| formula | symmetry | system | theory | result | observed |
|---|---|---|---|---|---|
| molybdenum mononitride (MoN) | P6̄m2 | with the lattice vectors of TaN | r2SCAN+rVV10 | calculated E_g 0.00 eV | unstrained MoN (P63mc): band gap 0 eV (a metal, no gap) |
| Ge₂ScGaTe₅ | R3m | - | rev-vdW-DF2 | electronic DOS in a window of about ±0.2 eV centered on the Fermi energy 0.416 states/eV per atom | - |